Simulation summary

formula	symmetry	case	theory	remark	result	lab value
BiBr<sub>6</sub>V	-	2D sheet	DFT (PBE)	-	largest atomic spin magnetic moment 1.931 Bohr magnetons	-
MoNi	R-3m	-	MACE-MPA-0 (machine-learned potential)	doubtful: the cell is unstable against strain in DFT	arithmetic mean of the Voigt and Reuss shear moduli 36.40 GPa; Hill Young's modulus E<sub>H</sub> 103.2 GPa; C<sub>11</sub> 286.0 GPa; C<sub>12</sub> 220.6 GPa; C<sub>13</sub> 127.8 GPa; C<sub>33</sub> 364.1 GPa	-
NbO<sub>6</sub>Rb<sub>2</sub>Ta	Fm-3m	-	DFT-LDA	-	mean atomic volume 13 Å³/atom	-
AlB<sub>2</sub>Fe<sub>2</sub> MAB phase	-	-	DFT (PBEsol)	-	volumetric mass density 5.927 g/cm³; mean nearest-neighbor separation 2.001 angstrom; lattice parameter a 2.901 angstrom; unit cell dimension b 11.01 angstrom; cell parameter along the c axis 2.813 angstrom; mean distance between the iron site and the 6 closest atoms 2.134 angstrom	a = 2.917, b = 11.033, c = 2.866 Å (single crystal, 293 K, single-crystal X-ray diffraction, on the paper's own axes)
AlCoCu	Pm	P = 2.5 GPa	DFT (PBE)	-	magnetic moment 0.2 μ_B/atom	-
AsIn<sub>6</sub>P<sub>5</sub>	C222	(001)-plane biaxial strain: -2.4%	r2SCAN meta-GGA	-	lattice parameter a 5.797 angstrom; unit cell dimension b 17.38 angstrom; cell parameter along the c axis 6.091 angstrom; volumetric mass density 4.972 g/cm³; mean nearest-neighbor separation 2.545 angstrom; shortest In nearest-neighbour distance 2.539 angstrom	-
rock-salt lanthanum monosulphide	Fm-3m	-	DFT (PBEsol)	-	mean atomic volume 24 Å³/atom	volume = 24.24 Å³/atom (diffraction)
Co<sub>9</sub>Mg<sub>5</sub>P<sub>7</sub>	P-6	-1% strain applied along the [0001] axis	PET-OMat-S (machine-learned potential)	-	mean atomic volume 13 Å³/atom	-
Rb2FeV2O7	P-421m	-	r2SCAN meta-GGA	-	largest atomic spin magnetic moment 3.610 Bohr magnetons	-
CaLiP	P-62m	(0001)-plane biaxial strain: +1%	PET-OMAD-S+D3(BJ) (machine-learned potential)	-	strain energy 1.152 meV atom⁻¹; average in-plane stress (tensile positive) 1.027 GPa	-
GeSi	Imm2	-	DFT (PBEsol)	-	mean atomic volume 21 Å³/atom	-
Co<sub>2</sub>HfMoSi<sub>2</sub>	Pmc2<sub>1</sub>	-	DFT (PBE)	-	volumetric mass density 9.215 g/cm³; mean nearest-neighbor separation 2.393 angstrom; lattice parameter a 3.688 angstrom; unit cell dimension b 7.049 angstrom; cell parameter along the c axis 6.217 angstrom; mean distance between the molybdenum site and the 16 closest atoms 2.888 angstrom	-
sphene (calcium titanosilicate)	C2/c	-	DFT-LDA	-	mean atomic volume 11 Å³/atom	volume = 12.44 Å³/atom (diffraction)
BiGeS<sub>4</sub>Sb	I-4m2	-	DFT (PBEsol)	-	mean atomic volume 23 Å³/atom	-
SnGeSi2O8	C2	+2% uniaxial strain along [100]	DFT (PBE)	-	effective mass of electrons 0.61 m_e	-
PdPtSi<sub>2</sub>	Pmc2<sub>1</sub>	-	DFT-LDA	-	volumetric mass density 10.20 g/cm³; mean nearest-neighbor separation 2.414 angstrom	-
SnSi3O8	Cmmm	-1.6% uniaxial strain along [001]	PET-OMat-S (machine-learned potential)	-	strain energy 3.516 meV atom⁻¹; longitudinal stress in uniaxial tension (+) or compression (−) -7.843 GPa	-
zirconium titanate	C2/m	-	PET-OMat-S (machine-learned potential)	-	mean atomic volume 14 Å³/atom	-
CMo<sub>2</sub>P<sub>3</sub>Ru<sub>2</sub>	P3m1	(0001)-plane biaxial strain: +2.25%	PET-MAD-S 1.6 (machine-learned potential)	-	mean atomic volume 13 Å³/atom	-
2H-carborundum	-	starting from the wurtzite structure	DFT (PBEsol)	doubtful: it includes the strain energy of another functional's geometry	heat of formation -0.3 eV/atom	SiC (β, cubic, F-43m): formation enthalpy = -65.3 kJ/mol (298 K)
Ga<sub>4</sub>InN<sub>5</sub>	I-4m2	-	DFT (PBEsol)	-	volumetric mass density 6.356 g/cm³; mean nearest-neighbor separation 1.972 angstrom; lattice parameter a 3.240 angstrom; cell parameter along the c axis 23.09 angstrom; mean distance between the nitrogen site and the 4 closest atoms 1.991 angstrom	-
PtO2	-	sheet, +0.8% biaxial strain in its plane	PW91	-	ionization potential (IP) 7.2 eV	-
AsTe	Fm-3m	+1.6% strain applied along the [111] axis	PBE+D3	without LO-TO splitting	top zone-centre optical mode 141 1/cm	-
Ge<sub>2</sub>Hf<sub>5</sub>Si<sub>6</sub>W<sub>3</sub>	Pmm2	-2.4% strain applied along the [010] axis	DFT (PBEsol)	-	computed E<sub>gap</sub> 0.0 eV	-